r2SCAN predicts that BiLu₂SbO₈ (space group C2, monoclinic) has a unit-cell edge length a of 7.006 Å, a b of 10.90 Å, a lattice parameter c of 5.110 Å, a density of 9.064 g/cc, a mean NN distance of 2.034 Å and a cell angle beta (conventional cell) of 130.6 deg.
PBEsol gives Ga₂AlNa₃O₆ (space group C2/m, monoclinic) a unit-cell edge length a of 5.108 Å, a b of 8.846 Å, a lattice parameter c of 5.592 Å, a density of 4.572 g/cc, a mean NN distance of 2.059 Å and a cell angle beta (conventional cell) of 107.7 deg.
r2SCAN predicts that rock-salt HfC (space group Fm-3m, cubic) has a unit-cell edge length a of 4.641 Å, a density of 12.66 g/cc and a mean NN distance of 2.320 Å. As measured, it has a = 4.636 Å (fcc, 298 K) and a density of 12.7 g/cm³ (face-centred cubic, theoretical density).
r2SCAN predicts that Ga₃InNAs₃ (space group Pm, monoclinic) (+1% biaxial strain parallel to (010)) has a unit-cell edge length a of 5.480 Å, a b of 3.839 Å, a lattice parameter c of 7.954 Å, a density of 5.585 g/cc, a mean NN distance of 2.254 Å and a minimum distance from As to its nearest neighbors of 2.420 Å.
r2SCAN gives zinc-blende GaSb a unit-cell edge length a of 6.132 Å, a density of 5.517 g/cc, a mean NN distance of 2.655 Å and an average bond length from Sb to its 4 closest atoms of 2.655 Å. In the lab, GaSb (F-43m) shows a = 6.096 Å (zincblende, 298 K) and a density of 5610 kg/m³ (zincblende, 298 K).
r2SCAN predicts that B2 NiAl (space group Pm-3m) has a unit-cell edge length a of 2.863 Å, a density of 6.063 g/cc, a mean NN distance of 2.479 Å, a minimum distance from Al to its nearest neighbors of 2.479 Å and a longest Al–X distance (X = first-shell neighbor) of 2.479 Å. In experiments on it, a = 2.865 Å (CsCl type) and the density is 5.9 g/cm³ (B2, approximate).
r2SCAN gives Zr₂P₂TeSe (space group Imm2, orthorhombic) a unit-cell edge length a of 3.612 Å, a b of 5.152 Å, a lattice parameter c of 13.26 Å, a density of 6.068 g/cc, a mean NN distance of 2.660 Å and an average bond length from P to its 6 closest atoms of 2.710 Å.
r2SCAN+D3(BJ) predicts that POFCl₂ (space group P2₁/c, monoclinic) (at 8 GPa) has a unit-cell edge length a of 8.049 Å, a b of 5.319 Å, a lattice parameter c of 8.126 Å, a density of 2.902 g/cc, a mean NN distance of 1.668 Å and a minimum distance from P to its nearest neighbors of 1.453 Å.
r2SCAN gives Zn₃S₂Te (space group P3m1, trigonal) (-1% biaxial strain parallel to (0001)) a unit-cell edge length a of 3.945 Å, a lattice parameter c of 9.829 Å, a density of 4.861 g/cc, a mean NN distance of 2.371 Å, a minimum distance from Zn to its nearest neighbors of 2.310 Å and a longest Zn–X distance (X = first-shell neighbor) of 2.631 Å.
r2SCAN predicts that TiIrGe (space group F-43m) has a unit-cell edge length a of 5.926 Å, a density of 9.981 g/cc, a mean NN distance of 2.566 Å and an average bond length from Ir to its 8 closest atoms of 2.566 Å.
r2SCAN gives GaCdSbTe (space group R3m, rhombohedral) (+2.25% biaxial strain parallel to (0001)) a unit-cell edge length a of 4.545 Å, a lattice parameter c of 22.05 Å, a density of 5.449 g/cc, a mean NN distance of 2.725 Å, a minimum distance from Te to its nearest neighbors of 2.682 Å and a longest Te–X distance (X = first-shell neighbor) of 2.843 Å.
PBEsol gives NiBaO₃ (space group P6₃mc, hexagonal) a unit-cell edge length a of 5.585 Å, a lattice parameter c of 4.791 Å, a density of 6.260 g/cc, a mean NN distance of 2.056 Å and an average bond length from Ni to its 6 closest atoms of 1.871 Å. Measurements on NiBaO3 (P63mc) find a = 5.631, c = 4.808 Å (diffraction).
rVV10 predicts that MgTe (space group C2/m) has a unit-cell edge length a of 8.092 Å, a b of 4.672 Å, a lattice parameter c of 7.566 Å, a density of 3.775 g/cc, a mean NN distance of 2.815 Å and an average bond length from Te to its 4 closest atoms of 2.843 Å. In experiments on MgTe (wurtzite, P63mc), the density is 3.85 g/cm³.
PBEsol predicts that HgMnCl₂ (space group C2/m, monoclinic) (+2.4% biaxial strain parallel to (010)) has a unit-cell edge length a of 6.300 Å, a b of 3.544 Å, a density of 5.097 g/cc, a mean NN distance of 2.751 Å, a minimum distance from Mn to its nearest neighbors of 2.487 Å and a longest Mn–X distance (X = first-shell neighbor) of 2.523 Å.
r2SCAN gives SnSi₅ (space group P3m1, trigonal) a unit-cell edge length a of 3.976 Å, a lattice parameter c of 9.780 Å, a density of 3.214 g/cc, a mean NN distance of 2.386 Å, a minimum distance from Si to its nearest neighbors of 2.340 Å and a longest Si–X distance (X = first-shell neighbor) of 2.596 Å.
r2SCAN gives SnSi₃ (space group R-3m, rhombohedral) (+3% biaxial strain parallel to (0001)) a unit-cell edge length a of 4.168 Å, a lattice parameter c of 39.38 Å, a density of 3.413 g/cc, a mean NN distance of 2.444 Å, a minimum distance from Si to its nearest neighbors of 2.350 Å and a longest Si–X distance (X = first-shell neighbor) of 2.610 Å.